Computed values

Hf2TaNbC4 (C2/m), -1% biaxial strain in the (001) plane | DFT-PBE | density of states within about 0.2 eV of the Fermi level: 0.292 states/eV per atom | energy relative to the unstrained cell: 4.812 meV/atom | mean in-plane stress, positive in tension: -6.597 GPa
Cd₃ZnS₄ (P4̄3m, no. 215) | DFT-r2SCAN | bulk modulus: 65 GPa
Li₇NbO₆ (R3, no. 146), under biaxial strain of +1% in the (101̄0) plane | DFT-PBEsol | hole mass (harmonic mean over directions): 1.216 m_e | energy relative to the unstrained cell: 0.801 meV/atom | mean in-plane stress, positive in tension: 1.809 GPa
MgSnO₂ (Imma, no. 74), under an applied pressure of 8 GPa | PET-MAD-S 1.6+D3(BJ) (machine-learned potential) | volume: 13.9 Å³ per atom
Ti2CdPb (Pmmm) | DFT-PBE | lattice constant a: 3.081 Å | lattice constant b: 4.236 Å | lattice constant c: 6.094 Å | density: 8.673 g/cm³ | mean distance to the nearest neighbour: 2.976 Å
HfTaN (Pm) | SCAN | calculated band gap: 0.00 eV
InGa₃Al₂N₆ (Cm, no. 8) | PET-OMAD-S+D3(BJ) (machine-learned potential) | volume: 11.5 Å³ per atom
Sr₄SbNbO₈ (C2/m, no. 12) | SevenNet-l3i5 (machine-learned potential) (remark: without LO-TO splitting) | highest zone-center phonon frequency: 605 cm⁻¹
HfSnO₄ (Pnc2, no. 30) | PBE0@PBE | calculated band gap: 5.55 eV
tetragonal strontium titanate (I4/mcm, no. 140), under biaxial strain of -3% in the (001) plane | PBE0 | calculated band gap: 4.32 eV [experimental value: SrTiO3 (perovskite, I4/mcm): band gap = 3.25 eV (single crystal, 8 K, time-gated photoluminescence)]
Sn2GeSi (R3m), at 1.5 GPa | PET-OMAD-S (machine-learned potential) | lowest optical phonon at the zone centre (negative if imaginary): 37.83 cm⁻¹
CdZn₃O₄ (Cm, no. 8) | MACE-MPA-0 (machine-learned potential) | lowest optical phonon at the zone centre (negative if imaginary): 46.06 cm⁻¹